DFT results

- BaCaTi2O6 in P4/mmm, no. 123, +3% biaxial strain parallel to (001): PBEsol volume per atom 13 A^3/atom
- FePd4 in R-3m: MACE-MPA-0 (machine-learned potential) volume per atom 15 A^3/atom
- Ga7As6Sb in I-4m2, -1.6% biaxial strain in the (001) plane: GFN1-xTB (tight binding) volume per atom 24 A^3/atom
- cubic dititanium carbide, +0.8% biaxial strain parallel to (110): GFN1-xTB (tight binding) volume per atom 13 A^3/atom
- RbAgO in I4/mmm, no. 139: WC volume per atom 24 A^3/atom [experimental value: volume 23.74 Å³/atom (diffraction)]
- Sc4AlGaN6 in C2/m: PBE volume per atom 11 A^3/atom
- Hf4C3N in Pm-3m: PBE volume per atom 12 A^3/atom
- Zr4Al2CN in P-3m1, no. 164: PBE volume per atom 17 A^3/atom
- 6H-SiC in P63mc, started as P63mc: r2SCAN volume per atom 10 A^3/atom [experimental value: volume 10.36 Å³/atom (6-layer polytype, diffraction)]
- CSi7 in R3, no. 146: GFN1-xTB (tight binding) volume per atom 17 A^3/atom
- ordered Hf0.25Zr0.75O2 in P-42m, no. 111: LDA volume per atom 11 A^3/atom
- Pb3SnZr2O9 in Cmmm, at 12 GPa: r2SCAN volume per atom 13 A^3/atom
- NiCu5 in P4/mmm, no. 123: PBEsol volume per atom 11 A^3/atom
- WC-type tungsten mononitride, +0.75% uniaxial deformation along [11-20]: PBEsol volume per atom 10 A^3/atom [experimental value: unstrained WN (P-6m2): volume 10.23 Å³/atom (diffraction)]
- Rb2Mn5As4 in Cmcm, no. 63: PBE volume per atom 22 A^3/atom
- YScB2O6 in R-3, no. 148, +2% biaxial strain parallel to (0001): PET-OMat-S (machine-learned potential) volume per atom 11 A^3/atom
- InAlO3 in C2/m, no. 12, +3% uniaxial deformation along [001]: PBEsol volume per atom 12 A^3/atom
- InGaAl2N4 in Pm: MACE-MPA-0 (machine-learned potential) volume per atom 12 A^3/atom
- fcc lead, pressure: 2 GPa: PBEsol volume per atom 29 A^3/atom [experimental value: Pb (Fm-3m) at ambient pressure: volume 30.32 Å³/atom (diffraction)]
- TiSiO4 in Cmmm, +3% biaxial strain in the (001) plane: rigid-ion Morse (force field) volume per atom 10 A^3/atom
- SnGe3Si2N8 in Pm, no. 6, +1.6% uniaxial deformation along [010]: PBEsol volume per atom 12 A^3/atom
- TaNbSe3 in P21/m, at 2 GPa: PBE volume per atom 20 A^3/atom
- CdInAlO4 in R3m, no. 160, +1.5% biaxial strain parallel to (0001): LDA volume per atom 12 A^3/atom
- Na3NbO8 in I-42m: SevenNet-0 (machine-learned potential) volume per atom 13 A^3/atom